Compound & Symmetry & Theory & Remark & Result & measured \\
\hline
MgO: MgO with 2 B and 1 H added, and 2 Mg removed, in charge state +1, structure 4a26e8 & - & our DFT code (PBEsol) & - & E − E_start -1.78 eV & - \\
GaN with 2% AlN, doped with 10^15.2 cm⁻³ Mg, grown at 950 °C with anion share 1 and 10^0 bar of hydrogen, annealed at 950 °C & - & our DFT code (r²SCAN) & hydrogen from H2 or its compound with the anion, whichever gives it the lower chemical potential & 300 K Fermi level 0.287 eV; acceptor depth 0.219 eV & - \\
neptunium diselenide (NpSe₂) & P4/nmm, tetragonal & r2SCAN meta-GGA & - & calculated density 9.03 g/cc; energy above the lowest-energy combination of other phases 23 meV per atom; cohesive energy 4.80 eV/atom; DOS at the Fermi level 0.23 per eV per atom & - \\
ordered K₀.₅Na₀.₅MgH₃ & Fm3̄m, cubic & r2SCAN meta-GGA & - & magnetization M 0.0 μB per atom & - \\
sodium hydroxide (NaOH) & Pbcm, orthorhombic & HSE06 hybrid DFT & - & calculated band gap 5.4 eV & - \\
Mg2Pd3Ga2Sn2 & P3m1 & DFT-LDA & - & formation energy per atom -0.5 eV/atom & - \\
ScCI & C2/m, monoclinic & r²SCAN+rVV10 & - & cell volume per atom 21 Å^3/atom & - \\
CoSi₂–Si junction (type B, P fraction 1/3 in atomic layer 2, doping density N = 3 × 10²⁰ cm⁻³) & - & PBEsol interface lineup with HSE06 bulk band edges including spin-orbit coupling & - & n-type SBH 0.442 eV & - \\
LaCu₂Sn₂ & P4/nmm, tetragonal & r2SCAN meta-GGA & - & cell volume per atom 21 Å^3/atom & volume = 20.94 Å³/atom (diffraction) \\
1×10¹³ cm⁻³ Mg-doped GaP with +0.4% lattice strain & - & VASP (PBEsol) & - & BE 44.9 meV; RMS radius 2.54 nm & - \\
TiC/2.1 nm HfO₂/0.5 nm SiO₂ (O-plane vacancies: 3, contact-plane vacancies: 4, 2nd plane: 3 N) & - & PBEsol interface line-up with HSE06 oxide band edges & - & Φm,eff 4.68 eV & - \\
4H-SiC, doped with 10^19.95 cm⁻³ Al, grown at 1900 °C with anion share 0.5 & - & our DFT code (r²SCAN) & - & log10 of the free hole concentration p in cm⁻³ 19.32; acceptor depth 0.160 eV; log₁₀ of the solubility C_sol in cm⁻³ 20.30; supersaturation Δμ -0.339 eV & - \\
TiRh3H & Pm-3m & r²SCAN+rVV10 & - & magnetization M 0.0 μB per atom & - \\
cristobalite-like boron phosphate & - & r2SCAN meta-GGA & - & formation energy per atom -2.5 eV/atom & - \\
SiS2 & Pmna & DD-r²SCANH & - & calculated band gap 4.8 eV & - \\
Yb₂MgSi₂ & P4/mbm, tetragonal & r²SCAN+rVV10 & - & cell volume per atom 21 Å^3/atom & - \\